Compound  Symmetry  System  observed  Functional  Remark  Result
wolframite NiWO4  -  (100) biaxial strain, ε = -1.5%  NiWO4 (P2/c): ordered moment = 2.25 μB (for Ni, by neutron diffraction, on a single crystal)  r2SCAN meta-GGA  not the ground state  largest spin moment on one atom 1.671 μB; energy relative to the unstrained cell 4.445 meV/atom; mean in-plane stress, positive in tension -4.499 GPa
CuAlF6  #148  -  -  r2SCAN meta-GGA  -  largest spin moment on one atom 1.274 μB
Gd3RbTl2S6  #12  -  -  HSE06 hybrid DFT  -  largest spin moment on one atom 7.018 μB
CrRu2Si  #166  -  -  optB86b-vdW  -  largest spin moment on one atom 2.106 μB